According to HSEsol, substitutional Sb on the As site in ordered InP0.75As0.25 [Amm2, orthorhombic] (1 out of 4) has a theoretical largest gap near EF of 0.665 eV and a theoretical electronic gap between occupied and empty levels of 0.665 eV.
At the HSEsol level, substitutional As on the S site in ordered InSe0.5S0.5 [P-6m2, hexagonal] (1 out of 8) (remark: doubtful: the moment doesn't fit the electron count, so bands are partly filled on this k-mesh) shows a theoretical largest gap near EF of 0.820 eV, a theoretical electronic gap between occupied and empty levels of 0.000 eV, a net spin magnetic moment per cell of 0.500 μ_B and a max. atomic spin moment ms of 0.123 μ_B.
According to optB88-vdW, HfSSe [P3m1, trigonal] has a theoretical largest gap near EF of 0.285 eV and a theoretical electronic gap between occupied and empty levels of 0.285 eV.
According to PBE0, S substituting for N in w-BN [P63mc] (1 in 18) has a theoretical largest gap near EF of 5.098 eV and a theoretical electronic gap between occupied and empty levels of 0.000 eV. As measured, undoped BN (h-BN, P63/mmc) has a band gap of 5.9 eV (approximate).
At the HSE06 hybrid DFT level, AlAs2Ga2P [P3m1, trigonal] shows a theoretical largest gap near EF of 1.683 eV and a theoretical electronic gap between occupied and empty levels of 1.683 eV.
According to r2SCAN meta-GGA, a neutral Li interstitial defect in hexagonal Cl3La (supercell of 24 atoms) has a theoretical largest gap near EF of 4.877 eV and a theoretical electronic gap between occupied and empty levels of 0.000 eV. Experimentally, undoped Cl3La (P63/m) has an optical gap of 6.53 eV (10 K, luminescence excitation spectrum).
According to GGA-PBE, M'-type O4TaY has a theoretical largest gap near EF of 4.036 eV and a theoretical electronic gap between occupied and empty levels of 4.036 eV. Measurements on it find an optical gap of 5.1 eV (at an unstated temperature, from absorption and luminescence, on a powder).
At the HSE06 hybrid DFT level, a neutral In vacancy in Al2InN3 [Cmc21, orthorhombic] (supercell of 48 atoms) shows a theoretical largest gap near EF of 1.098 eV, a theoretical electronic gap between occupied and empty levels of 0.608 eV, a net spin magnetic moment per cell of 3 μ_B and a max. atomic spin moment ms of 0.520 μ_B.
At the PBE0@PBE level, a two-dimensional (2D) nanosheet of GeHf2O6Sn shows a theoretical largest gap near EF of 5.100 eV and a theoretical electronic gap between occupied and empty levels of 5.100 eV.
According to HSE06 hybrid DFT, a neutral O vacancy (next to 1 Ge and 2 Ti) in GeO4Ti [Cmmm, orthorhombic] (supercell of 24 atoms) has a theoretical largest gap near EF of 2.230 eV and a theoretical electronic gap between occupied and empty levels of 2.230 eV.
At the DFT-LDA level, MgCdZn4O6 [R3] shows a theoretical largest gap near EF of 0.909 eV and a theoretical electronic gap between occupied and empty levels of 0.909 eV.
According to GGA-PBEsol, substitutional Sb on the Te site (3-fold site) in CdCsGdTe3 [Cmcm, orthorhombic] (1 out of 18) has a theoretical largest gap near EF of 0.409 eV and a theoretical electronic gap between occupied and empty levels of 0.000 eV.
At the PBEsol+D3(BJ) level, substitutional In on the Si site in AlKO4Si [P31c, trigonal] (1 out of 6) shows a theoretical largest gap near EF of 4.044 eV and a theoretical electronic gap between occupied and empty levels of 0.000 eV.
According to DFT-LDA, SSeSn [P63mc, hexagonal] (with +0.75% equibiaxial strain parallel to (0001) in the ordered crystal's frame) has a theoretical largest gap near EF of 0.410 eV and a theoretical electronic gap between occupied and empty levels of 0.410 eV. As measured, SSeSn (alloy, P-3m1) has a band gap of 1.59 eV (nanostructure, diffuse reflectance).
According to HSE06@PBE, C2PbSi [P-4m2, tetragonal] has a theoretical largest gap near EF of 1.725 eV and a theoretical electronic gap between occupied and empty levels of 1.725 eV.
At the GGA-PBEsol level, a neutral Se vacancy (next to 1 Cd and 3 Hg) in Cd3Hg2Se2Te3 [Cm, monoclinic] (supercell of 30 atoms) shows a theoretical largest gap near EF of 0.370 eV and a theoretical electronic gap between occupied and empty levels of 0.370 eV.